Computed values

When a neutral N interstitial in Al (Fm-3m) (36-atom cell, from the pure elements) is calculated with r²SCAN (remark: doubtful: it includes the strain energy of another functional's geometry), the formation enthalpy is -1.12 eV. When the (010) surface plane of Ge₄SSeTe₂ (Cm) (8.0 Å slab) is calculated with HSE06@PBE, the calculated smallest valence-to-conduction band gap at the same k-point is 1.177 eV. When a neutral Zr-on-Al antisite (next to 8 Al, 3 W and 1 Zr) in ZrWAl₆ (C2/m) (biaxially strained by +1% in the (001) plane (tetragonal {101}), cell of 24 atoms, relative to the elemental phases) is calculated with MACE-MPA-0 (machine-learned potential), the formation enthalpy is 1.21 eV. When Sn-site Al (4-fold site) in SnCSi (P3m1) (1 out of 8) is calculated with TPSS, the calculated ε(lowest unoccupied) − ε(highest occupied) is 0.000 eV. We ran SevenNet-0 (machine-learned potential) on Hf₂Sn₂S₃TeSe₄ (Pm) (remark: doubtful: it includes the strain energy of another functional's geometry) and found that its E_form is -0.86 eV/atom. When ZrCoBi (F4̄3m) is calculated with PBE0, the calculated maximum gap around the Fermi energy is 2.186 eV and the calculated ε(lowest unoccupied) − ε(highest occupied) is 2.186 eV. When Al-site Ge (site 1 of 3) in Al₃B₅N₈ (Cm) (1 out of 6) is calculated with PBEsol+D3, the total magnetization of the cell is 0.937 μ_B and the highest spin moment of any atom is 0.099 μ_B. We ran vdW-DF-C09 on a slab model of the (0001) surface of Mn₃Sn (about 8 Å thick, with nickel in place of the outermost manganese) and found that its electron work function is 4.54 eV. When Ag substituting for Cd in CaCdGeP2 (P63mc) (1 in 6) is calculated with PBEsol, the cell parameter a is 3.944 Å, the c-axis length is 16.68 Å, the average bond length at the dopant site (4 nearest neighbors) is 2.465 Å and the relative change in volume per atom is -0.915 %. When the (110) surface plane of L10 NiPd (7.5 Å slab) is calculated with MEAM (force field), the surface energy σ is 1.72 J/m². We ran PBEsol on a neutral Te vacancy defect (next to 4 Mg) in Mg₂CdZnTe₄ (P3m1) (32-atom cell, μi = μi(pure element)) (remark: doubtful) and found that its formation enthalpy is 3.36 eV. As measured, SrPtGe3 (I4mm) has a = 4.486, c = 10.136 Å (X-ray powder diffraction). We ran PBEsol on SrPtGe₃ (I4mm) and found that its cell parameter a is 4.486 Å, its c-axis length is 10.08 Å, its density is 8.193 g/cm³, its mean nearest-neighbour distance is 2.650 Å and its shortest nearest-neighbor distance is 2.460 Å. When Zn₂SeS (P4̄m2) is calculated with PW91 (remark: doubtful: it includes the strain energy of another functional's geometry), the alloy formation enthalpy from the F4̄3m parent compounds ZnS and ZnSe is 10.97 meV/atom. When the (11-20) surface of YAlN2 (R-3m) (8.0 Å film) is calculated with HSE06, the ionization energy is 3.70 eV. We ran PET-OMAD-S (machine-learned potential) on ZrTi4N5 (I4/m) and found that its cell volume per atom is 9.8 Å³ per atom. When a neutral Ge vacancy defect in GeSi₃ (P4̄m2) (supercell size: 64 atoms, chemical potential limit: Si-rich) is calculated with PBEsol, the formation enthalpy is 3.46 eV. When the (112̄0) surface plane of FeSb (iron monoantimonide) (P6₃/mmc) (8.0 Å slab) is calculated with PBE, the density of states within about 0.2 eV of the Fermi energy is 1.343 states/eV per atom, the spin polarization near the Fermi level is -62.74 % and the highest spin moment of any atom is 2.376 μ_B. When the (001) surface of cubic CsO4Cl (F-43m) (16.2 Å film) is calculated with PBEsol, the ionization energy is 6.96 eV. We ran PBE on L12 Au₃Li (remark: doubtful) and found that its density of states within about 0.2 eV of the Fermi energy is 0.257 states/eV per atom. As measured, TaS2 (P63/mmc) has a work function of 5.6 eV. We ran revPBE on a sheet of 3R-TaS2 (R3m) (4 layers) and found that its electron work function is 5.89 eV. When Ga-site Si in In₅GaP₅Sb (P3m1) (1 out of 4) is calculated with PBE (remark: doubtful: the moment doesn't fit the electron count, so bands are partly filled on this k-mesh), the total magnetization of the cell is 0.817 μ_B and the highest spin moment of any atom is 0.076 μ_B. We ran HSE06+D3(BJ)-ATM on La₂O₂Se (lanthanum oxyselenide) (P3̄m1) and found that its calculated maximum gap around the Fermi energy is 3.402 eV and its calculated ε(lowest unoccupied) − ε(highest occupied) is 3.402 eV. Measurements on CeO2 (Fm-3m) find an electron affinity of 4 eV (from conduction band minimum versus vacuum). We ran RPBE on the (111) surface of ceria (CeO2) (Fm-3m) (6.3 Å film) and found that its E_vac − E_CBM is 4.44 eV. In the lab, LaMn2Ge2 (I4/mmm) shows an ordered moment of 3 μB (for Mn, 2 K, neutron diffraction). We ran PBEsol on LaMn₂Ge₂ (I4/mmm) and found that its density of states within about 0.2 eV of the Fermi energy is 0.639 states/eV per atom, its spin polarization near the Fermi level is -18.85 % and its highest spin moment of any atom is 1.964 μ_B. Measurements on Ba3Si4 (P42/mnm) find a formation enthalpy of -355 kJ/mol (give or take 0.032, by Knudsen effusion). When Ba₃Si₄ (P4₂/mnm) is calculated with r²SCAN, the E_form is -0.51 eV/atom. When Fe₄Co₆Mn₅Ni (Fmmm) is calculated with PET-OMat-S (machine-learned potential), the isotropic shear modulus μ (Hill approximation) is 103.5 GPa, the modulus of elasticity (Hill average) is 247.8 GPa, the highest phonon frequency at q = 0 for the cell used in the calculation is 268.6 cm^-1, the alloy formation enthalpy from the Pmmm parent compounds Fe₂Co₃Ni₃ and Fe₂Co₃Mn₃ is 22.47 meV/atom, the isotropic Poisson ratio (VRH) is 0.197 and the isotropic aggregate VP is 5.640 km/s. We ran RPBE+D3 on a neutral Al self-interstitial in SbAlSe₃ (P3m1) (supercell size: 35 atoms) and found that its calculated maximum gap around the Fermi energy is 0.725 eV and its calculated ε(lowest unoccupied) − ε(highest occupied) is 0.000 eV. When an isolated sheet of SiSSe (P3m1) (2-layer slab) is calculated with r²SCAN+rVV10, the calculated band-gap energy is 0.79 eV. When a neutral O vacancy defect (3-fold site) in YInV₂O₈ (I4̄) (24-atom cell, μi = μi(pure element)) is calculated with PBEsol (remark: doubtful), the formation enthalpy is 4.52 eV. We ran r²SCAN on Zn-site Ga (site 4 of 4) in MgCdZn₄O₆ (P1) (1 out of 8) and found that its ΔE_sub is -0.03 eV. When the (11-20) surface of Si3GeSn2 (P3m1) (6.1 Å film, hydrogen-capped) is calculated with WC, the ionization energy is 4.67 eV. We ran PBEsol on the (110) surface plane of theta-alumina (C2/m) (11.3 Å slab) and found that its mean nearest-neighbour distance is 1.759 Å, its slab thickness d between the centres of the outermost atoms is 10.50 Å and its shortest nearest-neighbor distance is 1.666 Å.